Task: estimate the DFT-PBE result for LaIrSi-type PtBaAs(001) (10.2 Å thick film).
Answer: surface energy per unit area 0.6 J/m²

Task: estimate the LDA (VWN)+SOC result for a (001)-cut slab of In2Cd (roughly 8 Å in thickness, a {111} face of the cubic parent, outermost indium substituted with tin) (remark: doubtful: the k-mesh, or the interpolation on it, may be too coarse).
Answer: density of states within about 0.2 eV of the Fermi energy 0.783 states/eV per atom

Task: estimate the DFT-HSE06 result for ZnO (F-43m, #216).
Answer: computed energy band gap 2.3 eV
Measurements on it find a band gap of 3.27 eV (zinc blende).

Q: What does PBEsol+D3 give for ordered AlSe0.5S0.5 (P-3m1, #164)?
A: The cell volume per atom is 22 Å^3/atom.

Task: estimate the DFT-r2SCAN result for P substituting for Si (site 4 of 7) in Ge5Si7 (P3m1) (1 in 21) (remark: doubtful).
Answer: net magnetic moment of the simulation cell (spin only) 0.316 Bohr magnetons and maximum site-projected spin moment 0.020 Bohr magnetons

Task: estimate the DFT-PBE result for a neutral Sn vacancy in GeSi3C3Sn (Pmm2) (32-atom cell).
Answer: maximum atomic displacement in the host lattice 0.406 Å

Q: What does DFT-PBE give for GaSn (I-4m2)?
A: The formation energy per atom is 0.1 eV/atom.

Task: estimate the DFT-PBEsol result for the (110) surface of MnAuZn2 (P4/mmm) (3.9 Å film).
Answer: surface energy per unit area 1.4 J/m²

Q: What does DFT-HSE06 give for a 2D sheet of In2SbCl (P-6m2, #187) (thickness 1 layer)?
A: The EA is 3.5 eV.

Q: What does DFT-PBE give for Ni2H (R-3m)?
A: The lattice parameter a is 2.562 Å, the c-axis length is 12.56 Å, the crystal density is 8.260 g/cm³, the average nearest-neighbour interatomic distance is 1.831 Å and the shortest interatomic contact is 1.831 Å.

Task: estimate the PW91 result for titanium-site vanadium in TiHf2C3 (P2/m, #10) (1 of 4 replaced) (remark: doubtful: it includes the strain energy of another functional's geometry).
Answer: substitution energy 1.2 eV

Q: What does revTPSS give for ordered In0.25Ga0.75As(010) (Cm, #8) (8.3 Å thick film)?
A: The ionization energy is 5.2 eV.

Task: estimate the DFT-PBEsol result for RuWO4(100) (Cmmm, #65) (13.5 Å thick film).
Answer: average nearest-neighbour interatomic distance 1.905 Å, film thickness measured between the outermost atomic centers 13.36 Å and shortest interatomic contact 1.780 Å

Task: estimate the DFT-PBEsol result for scheelite-type MoCaO4 (I41/a, #88).
Answer: computed energy band gap 3.4 eV
As measured, it has a band gap of 4.76 eV (single crystal, optical absorption edge).

Q: What does DFT-PBEsol give for NbTiSi4 (F222, #22)?
A: The formation energy per atom is -0.7 eV/atom.

Task: estimate the PBE+D3(BJ) result for a 2D sheet of ordered SnS1.5Se0.5 (Pmc21, #26) (thickness 1 layer).
Answer: computed energy band gap 1.1 eV

Q: What does DFT-r2SCAN give for a neutral native nitrogen interstitial in MoCrCN (P-6m2, #187) (32-atom supercell)?
A: The density of states within about 0.4 eV of the Fermi energy is 0.446 states/eV per atom.

Task: estimate the DFT-PBEsol result for ordered PbSe0.4Te0.6(010) (C2/m, #12) (9.5 Å thick film).
Answer: average nearest-neighbour interatomic distance 3.037 Å, film thickness measured between the outermost atomic centers 6.346 Å and shortest interatomic contact 2.920 Å

Q: What does DFT (LDA) give for eta2-CuAl(010) (C2/m, #12) (8.0 Å thick film)?
A: The workfunction is 4.9 eV.

Q: What does DFT-PBE give for aluminum-site tin in wurtzite AlN (P63mc, #186) (1 of 18 replaced)?
A: The net magnetic moment of the simulation cell (spin only) is 0.924 Bohr magnetons and the maximum site-projected spin moment is 0.177 Bohr magnetons.

Task: estimate the DFT-r2SCAN result for Ge substituting for Ga (site 7 of 7) in Ga7As3Sb4 (Cm) (14.3% Ge).
Answer: computed energy gap between occupied and unoccupied states 0.000 eV

Q: What does BLYP give for C54 TiSi2(010) (10.2 Å thick film) (remark: doubtful: it includes the strain energy of another functional's geometry)?
A: The surface energy per unit area is 1.3 J/m².

Q: What does DFT-r2SCAN give for the (11-20) surface of GeSi3 (R3m) (3.9 Å film, hydrogen-capped)?
A: The slab thickness between the outermost non-H nuclei is 1.938 Å and the minimum pair distance r_min (H atoms omitted) is 2.340 Å.

Task: estimate the DFT-PBEsol result for Sc2Ba3O6(101) (I4/mmm, #139) (4.0 Å thick film).
Answer: average nearest-neighbour interatomic distance 2.153 Å, film thickness measured between the outermost atomic centers 3.369 Å and shortest interatomic contact 1.936 Å

Task: estimate the DFT-PBEsol result for Sn2CdHgBa4(10-10) (R-3m, #166) (8.7 Å thick film).
Answer: workfunction 2.8 eV

Q: What does MACE-MPA-0 (machine-learned potential) give for Li4S3O (P3m1)?
A: The cell volume per atom is 15 Å^3/atom.

Q: What does PBE+D3(BJ) give for Sn substituting for As (6-fold site) in As2S3 (C2/m) (1 in 12)?
A: The lattice parameter a is 12.82 Å, the b lattice parameter is 3.598 Å, the c-axis length is 9.017 Å, the average bond length at the dopant site (6 nearest neighbors) is 2.662 Å and the ΔV/V (per-atom volumes) is 1.074 %.

Task: estimate the MACE-MPA-0 (machine-learned potential) result for GaIn4As2Sb3 (R3m, #160).
Answer: C44 16.57 GPa, ν_VRH 0.313, hardness (Vickers, empirical estimate) 2.937 GPa, aggregate compressional wave velocity VP 3.647 km/s, transverse acoustic velocity vT in polycrystalline form 1.903 km/s and θD from elastic constants 199.1 K

Task: estimate the DFT-PBE result for a 2D sheet of ordered Mg0.5Hg0.5Br2.
Answer: computed energy band gap 2.1 eV

Task: estimate the PBE+D3(BJ) result for a neutral selenium vacancy (next to 2 Ta and 1 W) in MoWTa2Se8 (Pmm2, #25) (24-atom host supercell, chemical potentials taken from the elemental phases).
Answer: defect formation energy 2.9 eV

Task: estimate the DFT-PBE result for ScNbC2 (R-3m).
Answer: cell volume per atom 12 Å^3/atom

Q: What does DFT-PBEsol give for AuLi2Mg3(10-10) (P-3m1, #164) (12.0 Å thick film)?
A: The average nearest-neighbour interatomic distance is 2.766 Å, the film thickness measured between the outermost atomic centers is 11.11 Å and the shortest interatomic contact is 2.680 Å.